Q: What does PET-OMAD-S+D3(BJ) (machine-learned potential) give for SSeSn (space group P3m1) (fixed ZrSSe cell)?
A: The elastic modulus C44 is 16.59 GPa.

Q: What does GGA-PBE give for N8TeWZn6 (space group Pm) (uniaxial strain ε = -1.2% along [001])?
A: The ΔE vs. the undeformed cell is 1.002 meV per atom and the uniaxial stress (+ tensile, − compressive) is -2.064 GPa.

Q: What does PET-OMAD-S (machine-learned potential) give for wurtzite SiGe (space group P63mc) (-2.4% biaxial strain in the (11-20) plane)?
A: The wavenumber of the lowest-lying optical phonon at the Brillouin zone centre (negative if imaginary) is 58.11 cm^-1.

Task: estimate the PET-MAD-S 1.6+D3(BJ) (machine-learned potential) result for LiNa3S4 (space group P-3m1) ((0001) biaxial strain, ε∥ = +2.4%, ε⊥ = 0).
Answer: ΔE vs. the undeformed cell 6.287 meV per atom and mean in-plane stress σ∥ (positive = tensile) 1.995 GPa

Q: What does WC give for C3NTi4 (space group R-3m) ((0001) biaxial strain, ε = -1.5%)?
A: The electronic density of states near the Fermi level (within about 0.2 eV) is 0.220 states/eV per atom.

Q: What does LAK give for AlInN2 (space group R3m)?
A: The calculated lowest direct bandgap is 1.486 eV.
When Al0.5In0.5N (alloy, wurtzite, P63mc) is measured, the optical gap is 2.56 eV (film, sputtered on sapphire, degenerate n-type 10^20-10^21 cm-3, Burstein-Moss shifted).

Task: estimate the SevenNet-0 (machine-learned potential) result for KOSeTi (space group Pmm2) (remark: doubtful: it relaxed to a cell whose proportions differ from the given one's by over 8%).
Answer: enthalpy of formation -1.68 eV/atom

Q: What does PBE+D3 give for nitratine (NaNO3) (space group R-3c)?
A: The volume per atom is 12.6 Å3/atom.
Experiment gives NaNO3 (R-3c) a volume of 12.50 Å³/atom (diffraction).

Task: estimate the PBEsol+D3 result for BaSe (space group P63/mmc) (pressure 0.5 GPa, wurtzite (B4) input structure) (remark: doubtful: it includes the strain energy of another functional's geometry).
Answer: H − HB1 192.6 meV per atom

Q: What does r²SCAN give for Co2NiRu (space group P-6m2)?
A: The magnetic moment per atom is 1.05 μB/atom.

Q: What does PET-OMat-S (machine-learned potential) give for GaAl3S6 (space group R3) (+1.6% biaxial strain in the (0001) plane)?
A: The volume per atom is 18.2 Å3/atom.

Task: estimate the r²SCAN result for Au3Cu (space group Pm-3m) (+1.5% biaxial strain in the (001) plane).
Answer: wavenumber of the lowest-lying optical phonon at the Brillouin zone centre (negative if imaginary) 73.24 cm^-1

Task: estimate the GGA-PBE result for GaInN2 (space group Cm) (uniaxial strain ε = +3% along [100]).
Answer: maximum first-shell bond length around indium 2.203 Å and mean lateral strain ε_lat -0.787 %

Task: estimate the GGA-PBE result for CW (space group P63/mmc) (P = 10 GPa).
Answer: length of lattice vector a 2.889 Å, c 5.719 Å, ρ 15.74 g/cm3, mean nearest-neighbour distance 2.197 Å and average nearest-neighbor distance at the 6-coordinate W site 2.197 Å
Experimentally, CW (α, hexagonal, P-6m2) at ambient pressure has a density of 15.7 g/cm³ (293 K).

Task: estimate the GGA-PBEsol result for Mo3CrCN3 (space group Pm) (at 3 GPa).
Answer: maximum first-shell bond length around molybdenum 2.177 Å and volume change -0.785 %

Q: What does vdW-DF-C09 give for 2H-WTe2 (space group P63/mmc)?
A: The effective mass of electrons is 0.41 m0.

Task: estimate the GGA-PBE result for Pb3HgS2Se2 (space group Cm).
Answer: volume per atom 33.8 Å3/atom

Task: estimate the PBE+D3(BJ) result for CdI2-type HfSe2 ((0001) biaxial strain, ε = +1%) (remark: doubtful: the gap is so narrow that the bands may be inverted).
Answer: effective mass of electrons 0.44 m0

Q: What does PET-OMat-S (machine-learned potential) give for PtNi2 (space group Immm)?
A: The volume per atom is 12.5 Å3/atom.

Task: estimate the DFT-LDA result for CdZnAl4O8 (space group F-43m) (+4.5% uniaxial strain along [110]).
Answer: effective mass of electrons 0.30 m0

Q: What does Tersoff (force field) give for GeSi2 (space group P-3m1) (+2% biaxial strain in the (0001) plane) (remark: without LO-TO splitting)?
A: The highest Γ-point phonon frequency is 509 cm^-1.

Task: estimate the DFT-LDA result for a nanosheet of HfReS2Se2 (fixed MoReS2Se2 cell) (remark: doubtful).
Answer: work function 5.81 eV

Q: What does MACE-MPA-0 (machine-learned potential) give for TiCo6Si2Ge4 (space group P-6m2)?
A: The elastic modulus C44 is 81.15 GPa.

Task: estimate the PET-OMat-S (machine-learned potential) result for Fe2Pt3Ni3 (space group P4mm) (-2% biaxial strain in the (001) plane).
Answer: ΔE vs. the undeformed cell 7.258 meV per atom and mean in-plane stress σ∥ (positive = tensile) -4.456 GPa